At the r2SCAN+SOC level, Y3PtAl3Ge2 (P-62m) shows a density of states N(E) averaged over approximately E_F ± 0.4 eV of 0.378 states/eV per atom. According to r2SCAN, the (110) surface plane of Ga5Ni4Ru (P4/mmm, tetragonal) (6.2 Å thick film) has a ⟨d_NN⟩ of 2.465 Å, a slab thickness between the outermost nuclei of 4.450 Å and a shortest interatomic distance of 2.370 Å. According to vdW-DF3-opt2, PbSiO3 (Pm-3m) has a K_0 of 211 GPa. In the lab, PbSiO3 (P2/c) shows a bulk modulus of 52 GPa (synchrotron X-ray diffraction in a diamond anvil cell with helium). According to LAK, a neutral F interstitial in Ge3Si3N8 (P-6) (28-atom cell) has a net μ_spin per cell of 0.918 μB and a maximum spin magnetic moment on a single atom of 0.409 μB.